First-principles data

Crystal	Space group	System	Theory	Remark	Result	lab value
rhombohedral Y$_2$V$_{17}$B$_3$	R$\bar{3}$m	-	DFT (PBE)	-	net spin moment 0.00 μ_B/atom	-
hexagonal Sr$_6$GaN$_5$	P6$_3$/mcm	-	r2SCAN+D3(BJ)	-	CBM effective mass 0.33 m0	-
ilmenite-type MnSnO$_3$	-	uniaxially strained by +1.5% along [1$\bar{1}$00]	PBE0	-	calculated E$_{gap}$ 3.00 eV	-
BiAsSe2Te	R3m	-	PET-MAD-S 1.6+D3(BJ) (machine-learned potential)	without LO-TO splitting	highest-frequency Γ mode without LO–TO splitting 213 1/cm	-
orthorhombic GeSi$_{11}$	Pmm2	uniaxially strained by +1% along [010]	GFN1-xTB (tight binding)	doubtful	CBM effective mass 0.36 m0	-
tetragonal Ba$_2$ZrTiO$_6$	P4/mmm	-	rev-vdW-DF2	doubtful	CBM effective mass 0.69 m0	-
tetrataenite (FeNi)	-	-	DFT (PBEsol)	-	density 8.816 g/cc; ⟨d$_{NN}$⟩ 2.474 angstrom; lattice constant a 2.474 angstrom; lattice parameter c 3.526 angstrom; mean bond length between the Ni site and its 12 nearest neighbours 2.480 angstrom	a = 2.533, c = 3.582 Å (tetrataenite, tetraauricupride type, primitive tetragonal cell, Z=1); FeNi (tetrataenite, P4/mmm): density 8.28 g/cm³
TaFeGe	P-62m	spins ferromagnetic	r2SCAN+rVV10	doubtful: it relaxed to a cell whose proportions differ from the given one's by over 8%	average DOS within approximately ±0.4 eV of the Fermi level 0.456 states/eV per atom; spin polarisation of the electronic states near the Fermi level 11.53 %; largest local magnetic moment (spin contribution) 1.748 μ_B	-
orthorhombic RuNiGeSi	Pmn2$_1$	uniaxially strained by -1% along [100]	r2SCAN meta-GGA	-	lattice constant a 3.065 angstrom; cell length b 5.524 angstrom; lattice parameter c 6.306 angstrom; density 8.103 g/cc; ⟨d$_{NN}$⟩ 2.362 angstrom; shortest Ge–X distance (X in the first shell) 2.393 angstrom	-
orthorhombic SrTiO$_3$	Amm2	-	DFT (PBEsol)	-	density 5.137 g/cc; ⟨d$_{NN}$⟩ 2.077 angstrom; lattice constant a 3.897 angstrom; cell length b 5.516 angstrom; lattice parameter c 5.518 angstrom; shortest Ti–X distance (X any atom) 1.910 angstrom	SrTiO3 (isometric, Pm-3m): density 5.13 g/cm³ (single crystal)
SnWSeTe3	P3m1	-	rev-vdW-DF2	-	mean atomic volume 27.2 Å³/atom	-
tetragonal IrO$_2$	P4$_2$/mnm	-	DFT (PBE)	-	mean atomic volume 10.9 Å³/atom	volume 10.68 Å³/atom (diffraction)
tetragonal Sn$_4$ZnSe$_5$	I4/mmm	-	PET-OMAD-S (machine-learned potential)	-	Voigt–Reuss–Hill shear modulus 19.20 GPa; E$_{Hill}$ 50.71 GPa; elastic stiffness constant C$_{11}$ 76.17 GPa; elastic stiffness constant C$_{12}$ 50.00 GPa; elastic stiffness constant C$_{13}$ 14.32 GPa; elastic stiffness constant C$_{33}$ 114.0 GPa	-
ScSbSe$_2$Te	-	two-dimensional crystal	DFT (PBE)	doubtful	valence band maximum below the vacuum level 5.95 eV	-
CuSnO3	C2/m	-	DFT (PBE)	-	net spin moment 0.20 μ_B/atom	-
NbW2S6	-	sheet, -2.4% uniaxial strain along a shortest lattice vector	DFT-LDA	-	lattice constant a 3.110 angstrom; cell length b 16.66 angstrom; ⟨d$_{NN}$⟩ 2.384 angstrom; vertical distance between the top and bottom atoms 3.135 angstrom; shortest Nb–X distance (X in the first shell) 2.407 angstrom; largest Nb–ligand distance in the first coordination shell 2.452 angstrom	-
CsCl-type RhMg	Pm-3m	-	vdW-DF-C09	-	mean magnitude of the group velocity on the Fermi surface 6.044 10⁵ m/s	-
cubic LiNiGa$_2$	Fm$\bar{3}$m	-	DFT-LDA	-	average DOS within approximately ±0.2 eV of the Fermi level 0.228 states/eV per atom; mean magnitude of the group velocity on the Fermi surface 10.10 10⁵ m/s; Voigt–Reuss–Hill shear modulus 53.82 GPa; E$_{Hill}$ 140.2 GPa; elastic stiffness constant C$_{11}$ 143.8 GPa; elastic stiffness constant C$_{12}$ 105.2 GPa	-
rhombohedral Sc$_2$InGaO$_6$	R3	-	HSE06 hybrid DFT	-	calculated E$_{gap}$ 4.88 eV	-
HfO2	P-3m1	-	r2SCAN+rVV10	-	mean atomic volume 13.5 Å³/atom	HfO2 (P21/c): volume 11.53 Å³/atom (diffraction)
2H-SiC	P6$_3$mc	wurtzite starting geometry	HSE06@PBE	-	calculated E$_{gap}$ 3.20 eV	band gap 3.33 eV (2H, indirect)
rhombohedral NdAlO$_3$	-	-	PET-OMat-S (machine-learned potential)	-	incompressibility 186 GPa	-
orthorhombic MgHfY$_2$	Pmm2	at a pressure of 8 GPa	DFT (PBEsol)	-	lattice constant a 3.100 angstrom; cell length b 5.118 angstrom; lattice parameter c 5.778 angstrom; density 6.894 g/cc; ⟨d$_{NN}$⟩ 3.100 angstrom; mean bond length between the Y site and its 12 nearest neighbours 3.192 angstrom	-
SrAl2TiO6	R32	at 7.5 GPa	r2SCAN meta-GGA	-	lattice constant a 5.137 angstrom; lattice parameter c 12.70 angstrom; density 4.898 g/cc; ⟨d$_{NN}$⟩ 1.899 angstrom; shortest O–X distance (X in the first shell) 1.808 angstrom; largest O–ligand distance in the first coordination shell 1.969 angstrom	-
trigonal Ga$_2$CS	P3m1	(0001)-plane biaxial strain: +2%	DFT-LDA	-	strain-induced change in total energy 10.59 meV atom⁻¹; half-trace of the in-plane stress tensor (compression negative) 5.258 GPa	-
tetragonal CoNi$_3$Al$_4$	P4/mmm	(001)-plane biaxial strain: +1.5%	DFT (PBEsol)	-	mean atomic volume 11.8 Å³/atom	-
orthorhombic SnGeO$_4$	Cmmm	uniaxially strained by +1.5% along [010]	DFT (PBE)	doubtful	total (electronic + ionic) dielectric constant 15.4	-
tetragonal HfZrS$_4$	P$\bar{4}$m2	-	GW (G0W0 from PBE)	-	calculated minimum direct energy gap 1.441 eV	-
cubic Cu	Fm$\bar{3}$m	-	DFT (PBE)	-	incompressibility 141 GPa	bulk modulus 135.3 GPa (single crystal, from literature single-crystal elastic constants)
trigonal CoCu$_5$Sn$_6$	P$\bar{3}$m1	uniaxially strained by -1% along [1$\bar{1}$00]	r2SCAN+rVV10	-	average DOS within approximately ±0.4 eV of the Fermi level 0.419 states/eV per atom	-
SnI$_2$	-	two-dimensional crystal	PBE+D3	-	mean in-plane stiffness (2D Young's modulus) 15.89 N/m	-
tetragonal NbTeF$_2$	P4/mmm	+3.6% biaxial strain in (001), no Poisson relaxation	MACE-MPA-0 (machine-learned potential)	without LO-TO splitting	highest-frequency Γ mode without LO–TO splitting 228 1/cm	-